Computed values

Formula; Space group; System; Theory; Remark; Result; measured
CdPt3O6; Cmmm; -; r2SCAN+rVV10; -; "ρ 11.33 g/cm³; ΔE vs. competing phases -70 meV per atom; cohesive energy 4.56 eV/atom"; -
Ca4 Fe1 O5; Cm, No. 8; -; r2SCAN+U; -; ρ 3.65 g/cm³; -
Os1 Re3 Sc2; P63/mmc, No. 194; -; DFT-r2SCAN; -; "Fermi-level density of states normalized to its average on the fuller side 1.20; mean DOS on the fuller side of the Fermi level 0.75 per eV per atom"; -
Cd1 Pb1 S2; Cm, No. 8; -; DFT-r2SCAN; -; total magnetic moment per atom 0.00 μB/atom; -
Be4 Mn1 Ti1; F-43m, No. 216; -; DFT-r2SCAN; -; total magnetic moment per atom 0.17 μB/atom; -
O4 S1 Zn1; P-1, No. 2; -; DFT-r2SCAN; -; total magnetic moment per atom 0.00 μB/atom; -
CoPt2O6; P-31m; -; DFT-r2SCAN; -; total magnetic moment per atom 0.00 μB/atom; -
F6 Pb1 Zn1; R-3, No. 148; -; r2SCAN+rVV10; -; ΔE_f -2.32 eV/atom; -
Cr3 Mn2 Rh1; P4/mmm, No. 123; -; DFT-r2SCAN; -; ΔE_f -0.19 eV/atom; -
Ca1 H6 K1 Pd2; Fm-3m, No. 225; -; DFT-r2SCAN; -; ΔE_f -0.42 eV/atom; -
B2 Co5 Mn1 Sc2; P4/mbm, No. 127; -; DFT-r2SCAN; the magnetic order is undecided; total magnetic moment per atom 0.00 μB/atom; -
Mn2 Ni1 O6 Re1; R3, No. 146; -; r2SCAN+U; -; "largest atomic magnetic moment 4.08 Bohr magnetons; saturation magnetisation μ_0M_s 0.00 T; E(lowest non-FM order) − E(FM) -15.9 meV per magnetic atom"; -
Cl11 K7 Rb2; P-1, No. 2; -; r2SCAN+rVV10; -; total magnetic moment per atom 0.00 μB/atom; -
CsTlF4; P21/c; -; r2SCAN+rVV10; -; "ρ 6.04 g/cm³; ΔE vs. competing phases 12 meV per atom; cohesive energy 3.55 eV/atom"; CsTlF4 (Pca21): density = 5.86 g/cm³ (X-ray)
Ag1 Cl2; P42/m, No. 84; -; DFT-HSE06; -; "theoretical minimum direct band gap 1.72 eV; ρ 3.07 g/cm³"; -
ZnAlSbTe; Pmc21; -; DFT-HSE06; -; theoretical energy gap 2.09 eV; -
CsNi3Sn4Ge; P6/mmm; -; DFT-r2SCAN; -; "ρ 6.33 g/cm³; ΔE vs. competing phases 71 meV per atom; cohesive energy 3.69 eV/atom; density of states at the Fermi energy 0.52 per eV per atom"; -
Ba2 Br2 Cu3 O4; I4/mmm, No. 139; compare: mixture; RPBE; -; "RPBE equilibrium volume 22.60 Å³/atom; formation energy computed using the RPBE functional -1.355 eV/atom; largest atomic magnetic moment calculated with the RPBE functional 0.40 Bohr magnetons"; volume = 20.31 Å³/atom (diffraction)
tetragonal BaCoS2; -; -; DFT-r2SCAN; -; volume per atom 22.5 Å³/atom; volume = 23.32 Å³/atom (diffraction)
O11 Te4 Y2; C2/c, No. 15; -; DFT-r2SCAN; -; volume per atom 14.6 Å³/atom; -
Ge1 Hf1 O6 Sr2; Fm-3m, No. 225; -; DFT-HSE06; -; theoretical minimum direct band gap 6.43 eV; -
Cr2 F6 Li1; P42nm, No. 102; -; r2SCAN+U; -; "largest altermagnetic band splitting 0.04 eV; mean altermagnetic band splitting 0.017 eV; E(lowest non-altermagnetic order) − E(lowest altermagnetic order) 1.1 meV per magnetic atom"; -
Cd1 Ga4 Sb4 Te1; Imm2, No. 44; start: HSE06; G₀W₀@HSE06; -; "minimum direct G0W0 band gap (HSE06 starting point) 0.99 eV; difference between the lowest direct and fundamental band gaps (E_dir − E_g) from G₀W₀ on top of HSE06 0.00 eV"; Cd1 Ga4 Sb4 Te1 (alloy, F-43m): band gap = 0.8 eV (300 K, handbook value)
Na2 S4 Si1 Zn1; I-4, No. 82; -; DFT-HSE06; -; volume per atom 22.5 Å³/atom; -